Compound & Space group & Case & Method & ΔH_f [eV per atom] & lab value \\
\hline
K3SmGa3B12S12I & P6322 & - & vdW-DF2 & -0.86 & - \\
Mn1 O4 Pb2 & P-42₁c, tetragonal & - & optB86b-vdW & -1.53 & - \\
tetragonal WSi2 & I4/mmm & - & B3LYP & -0.04 & formation enthalpy = -92 kJ/mol (MoSi2-type, C11b, 298 K) \\
CaTiSiO₅ (calcium titanium silicate) & C2/c, monoclinic & - & r²SCAN+rVV10 & -3.38 & CaTiSiO5 (P21/c): formation enthalpy = -2602.2 kJ/mol (298 K) \\
A15 Nb₃Ir & - & - & AM05 & -0.42 & - \\
Cs1 Hg1 Se3 Y1 & Cmcm, orthorhombic & - & r²SCANh & -1.50 & - \\
antifluorite beryllium carbide & - & - & B3LYP & -0.37 & formation enthalpy = -28 kcal/mol (298 K) \\
matlockite-type strontium fluorochloride & P4/nmm, tetragonal & - & vdW-DF2 & -3.62 & - \\
spinel silicon nitride & - & - & GGA-PBEsol & -1.15 & formation enthalpy = -776 kJ/mol (powder, oxide melt drop solution calorimetry) \\
rock-salt CsF & Fm-3m & - & r²SCAN0 & -2.88 & formation enthalpy = -530.8 kJ/mol (B1, 298 K) \\
rhombohedral TiF3 & R-3c & - & r²SCAN+D3 & -3.63 & formation enthalpy = -343.1 kcal/mol (298 K) \\
Bi1 O12 P3 Pb3 & Cc, monoclinic & - & RPBE & -1.77 & - \\
potassium tetrasilicate wadeite & - & - & r²SCAN & -2.86 & K2Si4O9 (β): formation enthalpy = -2.9921 eV/atom (298 K) \\
rock-salt tantalum nitride & - & - & HSE06+D3 & -1.03 & TaN (phase not stated): formation enthalpy = -252.3 kJ/mol (298 K) \\
GdMnO3 & Pnma & - & rVV10 & -2.82 & - \\
Sr2YNbO6 & P21/c & - & HSE & -3.21 & - \\
USi₃ (uranium trisilicide) & Pm-3m, cubic & - & AM05 & -0.49 & formation enthalpy = -130.6 kJ/mol (298 K) \\
B2 LaMg & Pm-3m, cubic & - & PET-MAD (a learned potential that was trained on r²SCAN), at its own relaxed structure and not DFT's & -0.13 & formation enthalpy = -17.991 kJ/mol (298 K) \\
wurtzite GaN & P63mc & - & rev-vdW-DF2 & -0.56 & formation enthalpy = -100 kJ/mol \\
NbCo3 & P63mc & - & PET-OMATPES (a learned potential that was trained on r²SCAN), at its own relaxed structure and not DFT's & -0.03 & NbCo3 (phase not stated): formation enthalpy = -14.1 kcal/mol (298 K) \\
KAl3(SO4)2(OH)6 & R-3m & - & optB86b-vdW & -1.95 & formation enthalpy = -5169.7 kJ/mol (298.15 K) \\
Ni2TiAl & Fm-3m & - & OFR2 & -0.63 & - \\
calcite-type cadmium carbonate & - & geometry: r2SCAN & RPA & -1.49 & formation enthalpy = -750.6 kJ/mol \\
BiPS4 & Ibca & - & r²SCAN+D3 & -0.39 & - \\